hexagonal LuZn6Zr in P-6m2
functional: DFT (PBEsol)
near-Fermi-level density of states (DOS, window half-width ≈ 0.2 eV): 0.394 states/eV per atom

rhombohedral Cu2NiSr in R3m
functional: r2SCAN meta-GGA
ΔE_f: 0.0 eV atom⁻¹

tetragonal Ba2BiNSr in P4/mmm
functional: AM05
lowest optical-branch frequency at the BZ center (negative for an imaginary mode): -68.30 cm^-1

triclinic AuPSSe in P1
functional: r2SCAN+D3(BJ)
average nearest-neighbor distance for selenium atoms: 2.196 Å

tetragonal MgN2Ta in I4_1/amd
functional: HSE06 hybrid DFT
ΔE_f: -1.2 eV atom⁻¹

tetragonal InOScYb2 in P4/mmm
functional: PBEsol+U
near-Fermi-level density of states (DOS, window half-width ≈ 0.2 eV): 0.397 states/eV per atom

tetragonal Al2MoZn in I4/mmm
functional: HSE06 hybrid DFT
remark: doubtful: it includes the strain energy of another functional's geometry
ΔE_f: -0.3 eV atom⁻¹

monoclinic Cl4CsOV in C2
functional: r2SCAN meta-GGA
ε_s: 6

monoclinic GaN2Y in P2/m
functional: DFT (PBEsol)
lowest optical-branch frequency at the BZ center (negative for an imaginary mode): -274.4 cm^-1

cubic CuNi4Sc in F-43m, at p = 6 GPa
functional: MACE-MPA-0 (machine-learned potential)
V/N: 12 A^3/atom

hexagonal Cu2Sr in P6/mmm, fixed SrZn2 cell
functional: DFT (PBEsol)
near-Fermi-level density of states (DOS, window half-width ≈ 0.2 eV): 0.386 states/eV per atom
average electron speed at the Fermi level: 7.036 10⁵ m/s
orientationally averaged unscreened plasma frequency: 5.004 eV
basal-plane Drude plasma energy ħω_p: 5.396 eV
intraband plasma frequency ω_p (E ∥ c): 4.109 eV
orientation-averaged ρλ product: 15.45 10⁻¹⁶ Ω m²

orthorhombic C3GeSi4 in Pmm2, at p = 3 GPa
functional: r2SCAN meta-GGA
lowest optical-branch frequency at the BZ center (negative for an imaginary mode): 150.0 cm^-1

tetragonal Se2Te in P4_12_12
functional: r2SCAN meta-GGA
calculated density: 4.956 g cm⁻³
average nearest-neighbour interatomic distance: 2.574 Å
cell length a: 6.396 Å
cell length c: 9.355 Å
avg. NN distance at the Se site (2 neighbors): 2.688 Å

trigonal ordered Ga0.625Al0.375As in P3m1
functional: r2SCAN meta-GGA
cell length a: 3.999 Å
cell length c: 26.35 Å
calculated density: 4.682 g cm⁻³
average nearest-neighbour interatomic distance: 2.453 Å

tetragonal BrI3N4Th4 in I4mm
functional: PET-MAD-S 1.6 (machine-learned potential)
lowest optical-branch frequency at the BZ center (negative for an imaginary mode): 57.97 cm^-1

hexagonal Au5Rb in P6/mmm
functional: HSE06 hybrid DFT
near-Fermi-level density of states (DOS, window half-width ≈ 0.2 eV): 0.207 states/eV per atom

tetragonal ordered ZrAl0.5In0.5 in I4/mmm, fixed Zr2ZnIn cell
functional: DFT (PBEsol)
electron-phonon resistivity at 300 K: 19 μΩ-cm

Ag2GeS3 in Cc
functional: r2SCAN+SOC
conduction-band effective mass: 0.16 m0

orthorhombic ordered TlI0.5Cl0.5 in Amm2, -0.5% (001) biaxial strain
functional: rVV10
ε_⊥ (normal to the (001) plane): 0.251 %

SrPt2ZnGa in I-4m2
functional: r2SCAN+SOC
near-Fermi-level density of states (DOS, window half-width ≈ 0.2 eV): 0.422 states/eV per atom

tetragonal Al4AuInY in P4/mmm, fixed YRhInAl4 cell
functional: r2SCAN meta-GGA
average nearest-neighbour interatomic distance: 2.710 Å
avg. NN distance at the Au site (8 neighbors): 2.592 Å

rhombohedral AsHgP in R3m
functional: vdW-DF3-opt2
V/N: 25 A^3/atom

rhombohedral AgAu2Si in R-3m
functional: BEEF-vdW
V/N: 18 A^3/atom

TiAlO3 in R-3, +1% biaxial strain in the (0001) plane
functional: AM05
theoretical E_gap: 0.0 eV

tetragonal CaMoO4 in I4_1/amd
functional: HSE06 hybrid DFT
theoretical E_gap: 5.3 eV
observed: CaMoO4 (I41/a): band gap 3.87 eV (powder, optical band gap)

Sc2SiGeO7 in Cm, -0.75% biaxial strain in the (001) plane
functional: HSE06+BSE
binding energy of the lowest Q = 0 exciton: 1.102 eV
E_opt (first bright exciton): 5.557 eV
index of refraction n at a wavelength of 589 nm accounting for electron-hole attraction: 1.911

orthorhombic CuGeLaZn2 in Fmm2
functional: r2SCAN meta-GGA
V/N: 19 A^3/atom

hexagonal AlC2Nb4Si in P-6m2
functional: MACE-MPA-0 (machine-learned potential)
remark: without LO-TO splitting
highest-frequency Γ mode without LO–TO splitting: 509 cm^-1

Sc2Pt2Zn in C2/m
functional: HSE06 hybrid DFT
theoretical E_gap: 0.0 eV

Re4S3Se5 in P3m1
functional: r2SCAN+D3(BJ)
remark: doubtful: a missing or small moment may come from starting with too little spin, or none
V/N: 19 A^3/atom

tetragonal ordered ScTe0.5Se1.5 in P-4m2
functional: SevenNet-0 (machine-learned potential)
ΔE_f: -1.2 eV atom⁻¹

Cd2SSe in R3m
functional: AFQMC
E_coh: 2.741 eV atom⁻¹